Ag2HgSnSe4 (space group Pmn21)
functional: HSE06
calculated band gap: 0.5 eV

NbMoMgC (space group P-3m1)
functional: r²SCAN+SOC
calculated band gap: 0.0 eV

Zn7Cu (space group Fmmm), (010) biaxial strain, ε = -1.5%
functional: GGA-PBEsol
calculated band gap: 0.0 eV

CuBS2 (space group I-42d), +1.12% shear strain between [110] and [001]
functional: WC
calculated band gap: 1.6 eV
experimental value: CuBS2 (I-42d): optical gap = 3.61 eV (at an unstated temperature, by diffuse reflectance, on a powder)

MnPtCoSn (space group F-43m)
functional: TPSS
calculated band gap: 0.0 eV

In7P2AsSb4 (space group R3m)
functional: HSE06
calculated band gap: 0.0 eV

Fe2Ir3 (space group C2/m), ↑↑↓
functional: WC
calculated band gap: 0.0 eV

CdHg2ZnTe4 (space group I-4), -0.8% biaxial strain in the (001) plane
functional: r²SCAN
calculated band gap: 0.4 eV

HgMn2GeO6 (space group R3)
functional: HSE06
calculated band gap: 2.3 eV

arsenic(III) selenide (space group C2/m), P = 3 GPa
functional: rev-vdW-DF2
calculated band gap: 0.3 eV
experimental value: As2Se3 (amorphous) at ambient pressure: optical gap = 1.75 eV (approximate)

Na4Li4HfSnO8 (space group P-1)
functional: HSE06
calculated band gap: 4.2 eV

Bi2RuFeO6 (space group P4/mmm), P = 20 GPa
functional: GGA-PBEsol
calculated band gap: 0.0 eV